Computed values

Experiment gives In0.5Al0.5P (zincblende random alloy, F-43m) a smallest direct gap of 2.6 eV (film, low-temperature optical absorption). InAlP2 in I-42d (+3% biaxial strain parallel to (001)) was studied in HISS+SOC, where its computed band gap equals 2.25 eV.
Within TASK, GeAs4STe6 in P-3m1 is found to have a computed band gap of 0.49 eV.
Within AM05, Sr2LaNbO6 in Fm-3m is found to have a computed band gap of 2.97 eV.
Within evGW0@PBEsol, PbClI in Pnma is found to have a computed band gap of 3.52 eV.
Within PBEsol+SOC, CsRbV2N4 in F-43m is found to have a computed band gap of 0.57 eV.
Within HISS, GeCd2Zn3O6 in R3 is found to have a computed band gap of 3.01 eV.
GaAl3N3P in Amm2 (at 1.5 GPa) was studied in HSE06, where its computed band gap equals 0.40 eV.
CdZnTe2 in Pmm2 (+2% (001) biaxial strain, out-of-plane dimension fixed) was studied in RS-DDH, where its computed band gap equals 1.54 eV.
H3F2 in P1 was studied in r²SCAN+D3(BJ), where its computed band gap equals 9.38 eV.
Ti2Ge in Fmmm was studied in HSE06, where its computed band gap equals 0.00 eV.
Within HSE06, Tl2CdF4 in I4/mmm is found to have a computed band gap of 4.86 eV.
LaAu in Cmcm (fixed LaNi cell) was studied in vdW-DF, where its computed band gap equals 0.00 eV.